- ordered In₀.₅Al₀.₅O (I4mm, #107), external pressure of 8 GPa: r2SCAN+D3(BJ) volume 14.0 Å³/atom
- CsSbF₆ (R3̄, #148): DFT-PBE volume 20.4 Å³/atom; vs expt.: volume 18.62 Å³/atom (diffraction)